{"compound": "AsAlNSb", "space_group": "R3m, No. 160", "system": "lattice fixed to that of InAlNSb", "method": "rSCAN", "calculated band gap E_g [eV]": 0.00}
{"compound": "In₃Ag₃Sb₂", "space_group": "Pmm2, No. 25", "method": "MACE-MPA-0 (machine-learned potential)", "remark": "without LO-TO splitting", "highest Γ-point phonon frequency [cm⁻¹]": 147}
{"compound": "In₄NSb₃", "space_group": "Amm2, No. 38", "method": "LDA", "ρ [g/cc]": 6.219, "average nearest-neighbor distance [Å]": 2.470, "lattice parameter along the a axis [Å]": 4.245, "cell length b [Å]": 8.676, "c lattice constant [Å]": 12.16, "Sb-site bond length averaged over the 4 nearest neighbours [Å]": 2.790}
{"compound": "ordered In₀.₇₅Al₀.₂₅P₀.₅As₀.₅", "space_group": "R3m, No. 160", "method": "PBEsol+D3(BJ)", "calculated band gap E_g [eV]": 0.22}
{"compound": "3C-silicon carbide", "space_group": "F4̄3m, No. 216", "method": "GW (G0W0 from PBE)", "calculated lowest direct band-gap energy E_dir [eV]": 5.596, "measured": "smallest direct gap = 5.8 eV (3C, X5v-X1c critical point transition, assigned with band calculation, reflectivity)"}
{"compound": "LiBSiSe₄", "space_group": "I4̄, No. 82", "method": "r²SCAN", "heat of formation [eV/atom]": -0.60}
{"compound": "NiPt₅Ge₃Si", "space_group": "Amm2, No. 38", "method": "MACE-MPA-0 (machine-learned potential)", "Hill shear modulus [GPa]": 53.67, "Young's modulus (Voigt–Reuss–Hill average) [GPa]": 145.6, "ν_H": 0.356, "isotropic aggregate V_P [km/s]": 4.210, "polycrystalline transverse sound velocity [km/s]": 1.989, "Θ_D (elastic) [K]": 266.3}
{"compound": "face-centered cubic cobalt", "system": "non-spin-polarized", "method": "WC", "remark": "doubtful: it includes the strain energy of another functional's geometry", "energy relative to the ferromagnetically initialized state [meV per Co atom]": 177.8}
{"compound": "H₂CdO₂", "space_group": "P3m1, No. 156", "method": "SevenNet-0+D3(BJ) (machine-learned potential)", "total energy with respect to the P3̄m1 structure [meV/atom]": 170.9}
{"compound": "ordered MnSe₀.₅Te₀.₅", "system": "freestanding sheet", "method": "GGA-PBE", "remark": "not the ground state", "magnetic moment per atom [μB per atom]": 1.16}
{"compound": "SrHfO3", "space_group": "R3m", "method": "vdW-DF-cx+U", "remark": "doubtful", "volume [A^3/atom]": 13.8}
{"compound": "ZnPbS₂", "space_group": "R3m, No. 160", "method": "LDA", "harmonic mean of the directional hole effective masses [m₀]": 0.559}
{"compound": "germanium carbide", "space_group": "P6₃/mmc, No. 194", "method": "GFN1-xTB (tight binding)", "remark": "doubtful: it relaxed to a cell whose proportions differ from the given one's by over 8%", "harmonic mean of the directional hole effective masses [m₀]": 0.709}
{"compound": "antiperovskite Li₃OF", "method": "SevenNet-0 (machine-learned potential)", "volume [A^3/atom]": 9.9}
{"compound": "AgW", "space_group": "Pm3̄m, No. 221", "method": "GGA-PBEsol", "heat of formation [eV/atom]": 1.15}
{"compound": "ordered EuTe₀.₅Se₀.₅", "space_group": "R3̄m, No. 166", "method": "GGA-PBE", "remark": "doubtful", "electronic DOS in a window of about ±0.2 eV centered on the Fermi energy [states/eV per atom]": 0.630, "spin polarization around the Fermi energy [%]": 85.95}
{"compound": "In4N3P", "space_group": "P-43m", "method": "GGA-PBEsol", "K_0 [GPa]": 110}
{"compound": "ordered In₀.₅GaAl₀.₅O₃", "space_group": "Cm, No. 8", "system": "+1% equibiaxial strain in (010)", "method": "MACE-MPA-0 (machine-learned potential)", "strain energy [meV/atom]": 1.983, "⟨σ_∥⟩ (tension positive) [GPa]": 2.716}
{"compound": "β-NiZn", "space_group": "Pm-3m", "method": "RPBE", "volume [A^3/atom]": 12.3, "measured": "volume = 12.30 Å³/atom (diffraction)"}
{"compound": "zinc-blende aluminum antimonide", "method": "HSE06@PBE", "calculated lowest direct band-gap energy E_dir [eV]": 2.249, "measured": "smallest direct gap = 2.3 eV (zincblende, 0 K, at zone centre)"}
{"compound": "V₂AgLaO₆", "space_group": "P4/mmm, No. 123", "method": "GGA-PBE", "magnetic moment per atom [μB per atom]": 0.18}
{"compound": "aluminum", "space_group": "Fm3̄m, No. 225", "method": "LDA", "elastic stiffness coefficient c44 [GPa]": 38.01, "measured": "C44 = 28 GPa (fcc, single crystal, 298 K)"}
{"compound": "VTiO₃", "space_group": "R3c, No. 161", "system": "-1.6% equibiaxial strain in (112̄0)", "method": "PET-OMat-S+D3(BJ) (machine-learned potential)", "volume [A^3/atom]": 10.5}
{"compound": "Ga₂InPAs₂", "space_group": "I4̄m2, No. 119", "method": "GGA-PBEsol", "heat of formation [eV/atom]": -0.27}